Computed values

Crystal, Space group, System, Theory, Remark, Result, observed
Cs2PdSe2, Immm, -, evGW0@r²SCAN, -, calculated direct band gap 2.854 eV, -
Mg2HfTiN4, P2/m, -, GGA-PBEsol, -, calculated direct band gap 0.583 eV, -
Zn3TeS2, I212121, "+3% biaxial strain in the (001) plane, other dimensions held", r²SCAN+rVV10, -, calculated direct band gap 1.273 eV, -
Sn4TiS4Se6, P3m1, at a pressure of 2 GPa, CAM-B3LYP, -, calculated direct band gap 3.595 eV, -
AgInTe2 (silver indium telluride), I-42m, "+1% equibiaxial strain in (110), other strain components zero", HSE, -, calculated direct band gap 1.694 eV, "unstrained AgInTe2 (I-42d): smallest direct gap = 1.12 eV (300 K, absorption)"
WZ indium phosphide, -, -2.4% biaxial strain parallel to (11-20), HSE, -, calculated direct band gap 1.576 eV, "InP (P63mc): band gap = 1.42 eV (nanostructure, 300 K, photoluminescence)"
LiTaF6, C2/m, -, r²SCAN, -, calculated direct band gap 6.983 eV, -
SnSi3, R3m, -, HSE, -, calculated direct band gap 0.639 eV, -
GeSiC2, R3m, at 20 GPa, r²SCAN, -, calculated direct band gap 2.281 eV, -
AgBiOTe, P4/nmm, applied [001]–[110] shear of +2.25%, r²SCAN, doubtful: the cell may not be fully relaxed, calculated direct band gap 0.713 eV, -
ordered Ga0.5Al0.5N, P3m1, "+2.4% equibiaxial strain in (10-10), other strain components zero", WC, -, calculated direct band gap 2.453 eV, -
ordered In0.4Al0.6As, R3m, -, evGW0@r²SCAN, -, calculated direct band gap 1.725 eV, -
InGa2N3, Imm2, +2% biaxial strain in the (100) plane, GAM, -, calculated direct band gap 0.345 eV, -
ordered Sn0.75Ge0.25Se, Pm, uniaxial strain ε = -1.5% along [010], SCAN+rVV10, -, calculated direct band gap 1.149 eV, -
CsKIn2O2, Cm, +3.6% shear strain between [001] and [010], HSE, -, calculated direct band gap 1.932 eV; E(ε) − E(0) 1.710 meV per atom; shear stress 0.559 GPa, -
BaSiN2, I-42d, +2.4% biaxial strain parallel to (110), evGW0@r²SCAN, -, calculated direct band gap 3.816 eV, "unstrained BaSiN2 (Cmce): optical gap = 4.1 eV (roughly, at an unstated temperature)"
alpha-strontium metasilicate, C2/c, +1.6% biaxial strain parallel to (100), GGA-PBEsol, -, calculated direct band gap 4.633 eV, -
YZr2NbO8, I-4, on the lattice of LaZr2NbO8, HSE, -, calculated direct band gap 5.179 eV, -
Li2RaSiS4, I-42m, -, HISS, -, calculated direct band gap 4.240 eV, -
TlInCd2F4Cl2, I4mm, at a pressure of 1 GPa, DD-r²SCANH, -, calculated direct band gap 4.396 eV, -
BaZnO2 (barium zincate), Cmcm, -, HSE, -, calculated direct band gap 3.880 eV, -
Ca4NSbTe, Cmcm, -, DFT-LDA, -, calculated direct band gap 0.833 eV, -
CuAu-I ordered In0.5Ga0.5As, -, -, PBE0-1/3, -, calculated direct band gap 1.713 eV, "In0.5Ga0.5As (alloy, F-43m): band gap = 0.72 eV (polycrystal, 300 K, direct, n = 5e16 to 2.5e18 cm-3, photoconductivity)"
In3Ga2P2Sb3, C2, -0.8% biaxial strain parallel to (010), evGW@r²SCAN, -, calculated direct band gap 0.915 eV, -
In2TaNbO8, P2, +1.5% biaxial strain parallel to (010), HSE, -, calculated direct band gap 5.017 eV, -
21R-silicon carbide, -, uniaxial strain ε = +3.6% along [1-100], GGA-PBEsol, -, calculated direct band gap 2.723 eV, "unstrained SiC (3C, F-43m): smallest direct gap = 6.0 eV (298 K)"
RbBa2TaO5, Immm, +0.8% biaxial strain parallel to (010), evGW0@PBEsol, -, calculated direct band gap 4.829 eV, -
CsRb2Ir3O6, Cm, -, HSE, -, calculated direct band gap 3.614 eV, -
BaMg3SnN4, Cm, -, DD-r²SCANH, -, calculated direct band gap 2.812 eV, -
HfS2 (hafnium disulfide), Pca21, -, AM05, -, calculated direct band gap 1.447 eV, -
ScSbO4, C2/m, -, GGA-PBEsol, -, calculated direct band gap 3.331 eV, -
Ga2Se2Te, I41md, -, HSE, -, calculated direct band gap 2.685 eV, -